Calculated properties

At the r²SCAN+D3(BJ) level, ScMo2AlIn3 (Cm) (remark: doubtful: it includes the strain energy of another functional's geometry) shows a formation energy of -0.08 eV/atom.

According to PBEsol, Mg2Ga (P-62c, No. 190) (under 8 GPa) has a volume of 17.3 Å³/atom. As measured, Mg2Ga (P-62c) at ambient pressure has a volume of 20.15 Å³/atom (diffraction).

At the PBEsol level, ordered GaTe0.5Se0.5 (Ima2, No. 46) (under biaxial strain of +1.5% in the (001) plane) shows a volume of 24.6 Å³/atom.

According to PBEsol, BaFe2Si (P63/mmc, No. 194) (remark: doubtful) has a magnetic moment of 0.36 μB/atom.

At the N12 level, CAl4Cl6O (R3m, No. 160) shows a computed smallest direct gap of 2.586 eV.

According to TPSSh, Nb2Rh2InSb (I-42d, No. 122) has a computed smallest direct gap of 0.803 eV.

According to PBEsol, Al4BN4P (R3m, No. 160) has a volume of 10.8 Å³/atom.

According to PBEsol, Y2Ti2Rh3 (R-3m, No. 166) has a computed band gap of 0.00 eV.